Calculated properties

GGA-PBE predicts that an isolated sheet of Sb2Se3 has an ionisation energy of 5.48 eV.
GGA-PBE gives the (10-10) surface of Mg3SeTe2 in P63mc (7.8 Å film) an ionisation energy of 5.70 eV.
LAK predicts that an isolated sheet of Bi2S3 has an ionisation energy of 6.83 eV.
PBE0@PBE predicts that a (001) film of AlN (about 10 Å thick) has an ionisation energy of 5.99 eV.
GGA-PBEsol gives the α-CdO4S (100) surface in Pmn21 (thickness t = 6.5 Å) an ionisation energy of 7.66 eV.
GGA-PBEsol gives the rutile O2Sn (100) surface (thickness t = 4.8 Å) an ionisation energy of 8.04 eV. In experiments on O2Sn (P42/mnm), the ionisation energy is 7.9 eV.
PBE+D3(BJ) predicts that a sheet of InSb3Te6 in Pm (2 layers) (remark: doubtful) has an ionisation energy of 4.69 eV.
GGA-PBE gives a sheet of BiSbTe3 an ionisation energy of 5.21 eV.
PBE0@PBE gives the AgSeTl (010) surface in Pnma (thickness t = 9.2 Å) an ionisation energy of 5.71 eV.
PBE+D3(BJ) predicts that a sheet of 4H-SnSe2 in P63mc (1 layer) has an ionisation energy of 5.96 eV.
PBE+D3(BJ) predicts that an isolated sheet of S4SnZr in P2/m (4-layer slab) has an ionisation energy of 6.45 eV.
GGA-PBEsol predicts that the AuCuLi4Sb2 (11-20) surface in R3m (thickness t = 6.8 Å) has an ionisation energy of 3.68 eV.
HSE06@PBE predicts that the GaNbO4 (100) surface in I-4m2 (thickness t = 5.7 Å) has an ionisation energy of 7.72 eV.
GGA-PBEsol gives the ordered Hf0.5Zr0.5O2 (010) surface in Pc (thickness t = 5.1 Å) an ionisation energy of 7.07 eV.
DFT-LDA predicts that the chalcopyrite-type CuInTe2 (110) surface (thickness t = 4.3 Å) has an ionisation energy of 5.00 eV.
PBE+rVV10L predicts that an isolated sheet of BrPZn2 in R3m (2-layer slab) has an ionisation energy of 4.14 eV.
rSCAN predicts that an isolated sheet of S3Sb2 has an ionisation energy of 5.73 eV.
HSE06@PBE gives an isolated sheet of 2H-S2W in P63/mmc (2-layer slab) an ionisation energy of 5.57 eV. As measured, S2W (R3m) has an ionisation energy of 5.74 eV (film, 1 layer).
PBEsol+D3 gives the Mg3P2 (11-20) surface in P-3m1 (thickness t = 6.2 Å) an ionisation energy of 4.52 eV.
GGA-PBEsol predicts that the (001) surface of baddeleyite-type TiO2 in P21/c (12.3 Å film) has an ionisation energy of 7.62 eV. When TiO2 (P42/mnm) is measured, the ionisation energy is 7.57 eV (single crystal, (001) face, UPS work function plus XPS valence-band edge).
HSE predicts that a sheet of Sb2Te3 in R-3m (3 layers) has an ionisation energy of 4.73 eV.
rev-vdW-DF2 gives the C2GaTa (11-20) surface in R3m (thickness t = 8.6 Å) an ionisation energy of 4.55 eV.
vdW-DF-cx predicts that the (001) surface of rock-salt ZnO in Fm-3m (10.7 Å film) has an ionisation energy of 4.89 eV. In experiments on ZnO (P63mc), the ionisation energy is 7.47 eV.
DFT-LDA predicts that an isolated sheet of BiSbSe2Te in R3m (3-layer slab) has an ionisation energy of 5.51 eV.
PBEsol+D3 gives an isolated sheet of BiITe in P63mc (1L) (remark: doubtful) an ionisation energy of 5.48 eV.
PBE0@PBE predicts that the (110) surface of zinc-blende CdSe in F-43m (8.6 Å film) has an ionisation energy of 6.64 eV. Measurements on CdSe (phase not stated) find an ionisation energy of 6.62 eV (single crystal, (110) face, 1x1 surface).
GGA-PBE predicts that the AlO6ScY2 (11-20) surface in P-6m2 (thickness t = 5.3 Å) has an ionisation energy of 4.86 eV.
HSE06@PBE gives the (100) surface of CaPbB4C4 in I422 (5.4 Å film) an ionisation energy of 4.91 eV.
HSE06@PBE gives the TlSe-type InSe2Tl (101) surface (thickness t = 5.2 Å) an ionisation energy of 5.11 eV.
r²SCAN predicts that the (010) surface of Ta2O5 in Cmmm (19.7 Å film) has an ionisation energy of 5.90 eV.
DFT-LDA gives the ordered In0.25Ga0.25Al0.5N (100) surface in I-4 (thickness t = 9.0 Å) an ionisation energy of 5.00 eV.
GGA-PBEsol predicts that the monoclinic GaInO3 (100) surface in C2/m (thickness t = 19.0 Å) has an ionisation energy of 6.71 eV.